HfAuAgZn (space group F-43m) (at the lattice parameters of HfAuCuZn) was studied in r2SCAN meta-GGA, where its density of states within about 0.2 eV of the Fermi level equals 0.307 states/eV per atom and its mean Fermi velocity equals 6.769 10⁵ m/s.
HP1-silicon disulfide (space group P21/c) (uniaxial strain ∥ [010]: +2.4%) was studied in PET-OMat-S+D3(BJ) (machine-learned potential), where its volume equals 22.4 Å³ per atom. When unstrained SiS2 (I-42d) is measured, the volume is 21.34 Å³/atom (diffraction).
RhNiSi2 (space group P4mm) was studied in r2SCAN meta-GGA, where its density equals 7.293 g/cm³, its mean distance to the nearest neighbour equals 2.352 Å, its lattice constant a equals 3.180 Å, its lattice constant c equals 4.905 Å and its mean distance from the Rh site to its 10 nearest neighbours equals 2.586 Å.
YScSe2 (space group R3m) was studied in PET-MAD-S 1.6 (machine-learned potential), where its shear modulus (Hill average) equals 50.42 GPa, its Young's modulus (Hill average) equals 125.7 GPa, its elastic constant C11 equals 136.8 GPa, its elastic constant C12 equals 41.39 GPa, its elastic constant C13 equals 61.95 GPa and its elastic constant C33 equals 140.9 GPa.
CdHgZn2S4 (space group I-42m) was studied in DFT (PBEsol) (remark: doubtful), where its mean electronic relative permittivity equals 7.146 and its long-wavelength refractive index (mean over directions) equals 2.673.
Within HSE06 hybrid DFT, chalcopyrite cadmium tin arsenide (space group I-42d) (uniaxial strain ∥ [110]: +3%) is found to have a volume of 28.7 Å³ per atom.
TiNbCr4 (space group F-43m) was studied in MACE-MPA-0 (machine-learned potential) (remark: without LO-TO splitting), where its highest zone-center phonon equals 313 cm⁻¹.
C4O6 (space group P21/c) was studied in r2SCAN+D3(BJ), where its formation energy equals -0.77 eV per atom.